1. Hf2ZrNi4As4 (space group Pm): DFT (r2SCAN) arsenic 4s occupation number per atom 1.5, normalized first moment of the occupied As 4s projected density of states about E_F -12.34 eV, arsenic 4p occupation number per atom 3.8, normalized first moment of the occupied As 4p projected density of states about E_F -4.53 eV
2. Al4PdIrY2 (space group Amm2): DFT (r2SCAN) electric field gradient (EFG) V_zz at palladium nuclei 4.03 ×10²¹ V/m², Pd-site field-gradient asymmetry parameter 0.21, magnitude of the Pd quadrupole coupling constant 64.4 MHz, frequency of the uppermost Pd NQR line 19.1 MHz
3. HfZr2Pd4As4 (space group Pm): DFT (r2SCAN) unscreened plasma frequency 0.98 eV, r.m.s. Fermi speed 2.59 ×10⁵ m/s, product of electrical resistivity ρ and carrier mean free path λ 145 ×10⁻¹⁶ Ω m², smallest intraband plasma frequency 0.74 eV, largest intraband plasma frequency 1.11 eV, resistivity scaling figure of merit ρλ for the best axis 98.9 ×10⁻¹⁶ Ω m²
4. C16H10O5 (space group Pc): r2SCAN+rVV10 mean Bader effective charge Q_B of C 0.30 e, mean Bader effective charge Q_B of H 0.09 e, mean Bader effective charge Q_B of O -1.16 e
5. Li2AgNiCl6 (space group P1): r2SCAN+U electron effective mass along a direction 5° from [001] 1.1 m₀, effective electron mass at 6° to the a direction 2.9 m₀
6. IrCo5 (space group P-62m): DFT (r2SCAN) unscreened plasma frequency 5.23 eV, r.m.s. Fermi speed 4.00 ×10⁵ m/s, product of electrical resistivity ρ and carrier mean free path λ 8.48 ×10⁻¹⁶ Ω m², smallest intraband plasma frequency 5.00 eV, largest intraband plasma frequency 5.33 eV, resistivity scaling figure of merit ρλ for the best axis 7.26 ×10⁻¹⁶ Ω m²
7. BaCaTaN3 (space group Cmcm): DFT (r2SCAN) ΔH_f -1.39 eV atom⁻¹
8. La3Ni (space group Pnma): DFT (r2SCAN) (remark: metallic, and in good metals electrons carry most of the heat) Pugh's ratio B/G 2.06, v_l 2.50 km/s, shear wave velocity 1.36 km/s, Debye velocity 1.51 km/s, T_Debye 144 K, κ_min 0.30 W/m-K
9. SnPb3Sr3S8 (space group R-3m): r2SCAN+rVV10 ΔH_f -1.33 eV atom⁻¹
10. MnCs2Se2 (space group Ibam): DFT (r2SCAN) Curie–Weiss θ -533 K
11. FeGd2SbO7 (space group Imma): hybrid DFT (HSE06) magnitude of the largest Gd magnetic moment within atomic spheres 6.86 μB, magnitude of the largest Fe magnetic moment within atomic spheres 4.07 μB
12. CrNiPt6 (space group P4/mmm): DFT (r2SCAN) Cr-3d N(E_F) per eV per Cr atom 1.22, Ni-3d N(E_F) per eV per Ni atom 1.85, Pt-5d N(E_F) per eV per Pt atom 1.06
13. PaNiKTe3 (space group P21/m): r2SCAN+rVV10 average volume per atom 31.6 Å³ per atom
14. AlCuGe2S6 (space group C2/c): DFT (r2SCAN) average Bader volume of Cu 14.2 Å3, average Bader volume of Al 5.4 Å3, average Bader volume of Ge 13.3 Å3, average Bader volume of S 29.2 Å3
15. Cu3Pt4Fe2 (space group C2/m): DFT (r2SCAN) density of states at the Fermi energy including spin-orbit interaction 0.41 per eV per atom, spin-orbit-corrected cohesive energy E_coh 4.84 eV atom⁻¹
16. ordered MgTe0.5S0.5 (space group P3m1): r2SCAN+rVV10 in-plane (ab) hole effective mass 0.71 m₀, m_h* (∥ c) 25 m₀
17. Au4Pd3Ti2 (space group C2/m): DFT (r2SCAN) unscreened Drude ħω_p 2.98 eV, smallest eigenvalue of the unscreened plasma frequency tensor 2.55 eV, percentage of solar radiation absorbed by an opaque slab 42 %, visible transmittance T_vis at a film thickness of 10 nm 14 %, width of the hyperbolic region 0.00 eV, mean imaginary dielectric constant ε₂ due to interband transitions at wavelengths of 800 to 2500 nm 33
18. Eu2RaF8 (space group C2/m): hybrid DFT (HSE06) theoretical minimum direct band gap 5.25 eV
19. MoFeLiO4Cl (space group P21/m): r2SCAN+U b-axis electron effective mass 2.4 m₀, conduction-band effective mass along c 2.5 m₀
20. C10H14CuO4 (space group P21/c): hybrid DFT (HSE06) theoretical bandgap 3.69 eV
21. Ba3NiSb2O9 (space group P63/mmc): r2SCAN+U mean Bader effective charge Q_B of Ba 1.61 e, mean Bader effective charge Q_B of Ni 1.42 e, mean Bader effective charge Q_B of Sb 2.97 e, mean Bader effective charge Q_B of O -1.35 e
22. Ho2Si2O7 (space group P-1): DFT (r2SCAN) average volume per atom 11.8 Å³ per atom [measured: volume = 11.91 Å³/atom (diffraction)]
23. Cu2LuO4 (space group C2/c): DFT (r2SCAN) pressure derivative of the band gap -4.5 meV/GPa, theoretical derivative of the band gap with respect to ln V 0.80 eV, theoretical volume deformation potential of the minimum direct band gap 0.68 eV, logarithmic derivative of the magnetic moment with respect to volume 0.19, bulk modulus B 179 GPa
24. CaCuScTeS2 (space group Cmcm): DFT (r2SCAN) mean Bader effective charge Q_B of Ca 1.52 e, mean Bader effective charge Q_B of Cu 0.24 e, mean Bader effective charge Q_B of Sc 1.81 e, mean Bader effective charge Q_B of Te -1.02 e, mean Bader effective charge Q_B of S -1.28 e
25. C11H19Cl2NO3RuS2 (space group P-1): hybrid DFT (HSE06) theoretical minimum direct band gap 2.24 eV, theoretical fundamental gap including spin–orbit effects 2.17 eV
26. Li2CeCuCl8 (space group P-1): r2SCAN+rVV10 average volume per atom 22.8 Å³ per atom
27. GaCrRu2 (space group P4/mmm): DFT (r2SCAN) electric field gradient (EFG) V_zz at ruthenium nuclei -2.15 ×10²¹ V/m², Ru-site field-gradient asymmetry parameter 0.13, magnitude of the Ru quadrupole coupling constant 23.9 MHz, frequency of the uppermost Ru NQR line 7.14 MHz, electric field gradient (EFG) V_zz at chromium nuclei -2.14 ×10²¹ V/m², Cr-site field-gradient asymmetry parameter 0.36
28. Zr2Pd3Pt3 (space group Pmmm): DFT (r2SCAN) G-modulus 98.6 GPa, elastic modulus 256 GPa, transverse contraction ratio 0.30, theoretical density 14 g/cm³, bulk modulus B 213 GPa, A^U 0.20
29. ZnPtPd (space group Pm): DFT (r2SCAN) volume-normalised absorption cross-section of a small spherical particle in water over 400–700 nm 19 μm²/μm³, volume-normalised absorption cross-section of a small spherical particle in water over 700–1350 nm 4.3 μm²/μm³
30. Pt2CoSc4 (space group R-3m): DFT (r2SCAN) average volume per atom 18.9 Å³ per atom
31. Al5Au3Zr2 (space group Cmc21): DFT (r2SCAN) (ρλ)_max (worst transport axis) 122 ×10⁻¹⁶ Ω m²
32. NpNiLaO6 (space group P-31c): r2SCAN+U lanthanum 5d occupation number per atom 1.0, barycentre of the filled part of the La 5d band referenced to the valence band edge E_v -2.95 eV, lanthanum 4f occupation number per atom 0.2, barycentre of the filled part of the La 4f band referenced to the valence band edge E_v -1.90 eV, nickel 3d occupation number per atom 8.2, barycentre of the filled part of the Ni 3d band referenced to the valence band edge E_v -2.60 eV